Superconducting temperature: theory against experiment

Co2Si-type Pd2Sn: measured: 0.41 K (C37) | calculated: PBEsol + SOC 0 K; r2SCAN 0 K
Ta2Se (P4/nmm): measured: 3.8 K (by susceptibility, resistivity and heat capacity, on a polycrystal) | calculated: PBEsol + SOC, by Allen and Dynes formula 4 K; r2SCAN 8.7 K; r2SCAN, by McMillan's formula 8.7 K
NiAs-type NiBi: measured: 4.25 K (B8_1); 4.2 K (half of normal resistance lost); 4.26 K (NiAs type) | calculated: r2SCAN 0 K; PBEsol + SOC 0 K
CaF2-type PtAl2: measured: 0.5 K (CaF2 type); 0.55 K | calculated: r2SCAN 0.43 K; r2SCAN, by Allen and Dynes formula 0.57 K; r2SCAN, by McMillan's formula 0.56 K
MAX-phase Ti2GeC: measured: 9.8 K (electrical resistance) | calculated: r2SCAN 0.18 K; r2SCAN, by McMillan's formula 0.22 K; isotropic Eliashberg theory in PBEsol 0 K
α-PdBi2 (C2/m): measured: 1.7 K | calculated: PBEsol + SOC, by McMillan's formula 0.69 K; r2SCAN 0.99 K; r2SCAN, by McMillan's formula 1.1 K
fluorite-type PtGa2: measured: 1.8 K (CaF2 type) | calculated: PBEsol + SOC 1.9 K; r2SCAN 2.2 K; r2SCAN, by Allen and Dynes formula 2.7 K
BaPtSi3 (I4mm): measured: 2.25 K (on a polycrystal) | calculated: r2SCAN 2 K; r2SCAN, by McMillan's formula 2.3 K; PBEsol + SOC, by Allen and Dynes formula 1.2 K